Task: estimate the DFT-HSE06 result for rhombohedral BaSrSeS (space group R3m, No. 160).
Answer: volume 32 Å³/atom

Task: estimate the DFT-r2SCAN result for LaIrSiN (space group P4/nmm).
Answer: volume 17 Å³/atom

Q: What does vdW-DF3-opt2 give for hexagonal tripotassium arsenide (space group P63/mmc, No. 194)?
A: The volume is 36 Å³/atom.
In experiments on it, the volume is 36.99 Å³/atom (diffraction).

Q: What does r2SCAN+rVV10 give for rhombohedral Rb2AgScF6 (space group R-3, No. 148)?
A: The volume is 17 Å³/atom.

Q: What does HSE06+D3 give for cubic RbMg2InCl6 (space group Fm-3m, No. 225)?
A: The volume is 24 Å³/atom.

Q: What does DFT-r2SCAN give for rhombohedral Cs2Pb2O3 (space group R3m, No. 160)?
A: The volume is 30 Å³/atom.

Q: What does DFT-r2SCAN give for monoclinic Sr(IO3)2·H2O (space group C2/c, No. 15)?
A: The volume is 14 Å³/atom.
When Sr(IO3)2·H2O (C2/c) is measured, the volume is 13.86 Å³/atom (diffraction).

Task: estimate the DFT-r2SCAN result for hexagonal BaCu2 (space group P6/mmm, No. 191).
Answer: volume 25 Å³/atom

Q: What does DFT-HSE06 give for rhombohedral AcZn3N3 (space group R-3, No. 148)?
A: The volume is 14 Å³/atom.

Task: estimate the r2SCAN+U result for orthorhombic BaCoSi2O6 (space group Pmmm, No. 47).
Answer: volume 11 Å³/atom

Q: What does r2SCAN+rVV10 give for rhombohedral CaIn2Se4 (space group R-3m, No. 166)?
A: The volume is 26 Å³/atom.

Q: What does DFT-r2SCAN give for ReAlSi (space group Fmm2)?
A: The volume is 13 Å³/atom.

Q: What does vdW-DF3-opt2 give for Th4Be3C5 (space group Pmm2)?
A: The volume is 16 Å³/atom.

Q: What does r2SCAN+rVV10 give for orthorhombic oxovanadium(IV) hydroxide (space group Amm2, No. 38)?
A: The volume is 8 Å³/atom.

Task: estimate the r2SCAN+rVV10 result for orthorhombic Cs2Br3Cl3 (space group Pmc21, No. 26).
Answer: volume 35 Å³/atom

Task: estimate the r2SCAN+rVV10 result for orthorhombic zinc chromate(VI) (space group Cmcm, No. 63).
Answer: volume 12 Å³/atom